Experiment gives EuAgSb (P63/mmc) a bulk modulus of 48.9 GPa (hexagonal, Ag site fully occupied, ceramic, ultrasonic sound velocities). EuAgSb (P63/mmc) was studied in r2SCAN+rVV10, where its K_0 equals 52 GPa.

Within r2SCAN, Ag5Rh2F12 (C2/m) is found to have an EFG tensor eigenvalue V_zz for Rh of -13.5 ×10²¹ V/m² and a Rh-site field-gradient asymmetry parameter of 0.21.

Within r2SCAN, FeIrZn (Cmcm) is found to have an EFG tensor eigenvalue V_zz for Fe of 2.63 ×10²¹ V/m², a Fe-site field-gradient asymmetry parameter of 1, an EFG tensor eigenvalue V_zz for Zn of -5.27 ×10²¹ V/m², a Zn-site field-gradient asymmetry parameter of 0.97, a magnitude of the Zn quadrupole coupling constant of 15.5 MHz and a max. NQR freq. (Zn) of 4.13 MHz.

Ni2Pd9Ag (P4/mmm) was studied in r2SCAN, where its log-log slope of magnetic moment versus volume equals 1.04 and its bulk modulus under hydrostatic loading equals 170 GPa.

Within r2SCAN shifted to the HSE06 gap, La3BeCrS7 (P63) is found to have a theoretical energy difference ΔE (absorption onset minus band gap) of 0.08 eV, a direct-transition absorption onset at α = 10 × 10⁴ cm⁻¹ of 3.08 eV, an α_dir(589 nm) of 0.00 per μm and a maximum theoretical PV efficiency for a 0.5-micrometer-thick absorber (direct absorption only) of 17.1 %.

Within r2SCAN, Au2MnGe (Pmma) is found to have a Bader volume averaged over Au sites of 21.1 Å³, a Bader volume averaged over Mn sites of 11.1 Å³ and a Bader volume averaged over Ge sites of 17.6 Å³.

Within r2SCAN+U, MnCr2F8 (I-42m) is found to have a depth of the other spin channel's band edge below the valence band maximum of 1.98 eV and a spin splitting between the conduction band edges of 1.28 eV.

Ba2ZnAs2 (Ibam) was studied in r2SCAN+rVV10, where its conduction-band effective mass equals 0.55 m0.

Sc3PtGa2 (P4/mmm) was studied in r2SCAN, where its N(E_F) with SOC equals 0.35 per eV per atom.

Within r2SCAN, Pb5Bi17O23(PO4)5 (Cm) is found to have an electron DOS mass m_de of 0.52 m0, a CB effective density of states at room temperature of 9.5e+18 cm⁻³, an energy offset of the second conduction band from the first of 0.31 eV, a valence-band hole effective mass of 7.6 m0, a hole DOS effective mass of 6.0 m0 and a 300 K effective density of valence-band states N_V of 3.7e+20 cm⁻³.

Na2Cu4S3 (C2/m) was studied in r2SCAN, where its K/μ equals 2.42, its longitudinal sound velocity equals 4.40 km s⁻¹, its transverse elastic wave velocity v_t equals 2.27 km s⁻¹, its Debye velocity equals 2.54 km s⁻¹, its Debye temp. equals 298 K and its minimum lattice contribution to the thermal conductivity equals 0.77 W/(m K).

Cu2AsO4 (P-1) was studied in r2SCAN, where its As–O nearest-neighbor distance equals 1.66 Å and its Cu–O nearest-neighbor distance equals 1.84 Å.